Calculated properties

According to r²SCAN+rVV10, the (110) surface of zinc-blende ZnS [F-43m] has a depth of the valence band maximum below the vacuum level in semilocal DFT of 6.35 eV and an electron affinity at the semilocal level of 3.73 eV. Experimentally, it has an ionisation energy of 7.5 eV ((110) face, photoemission) and an electron affinity of 3.8 eV ((110) face, photoemission ionisation energy minus band gap).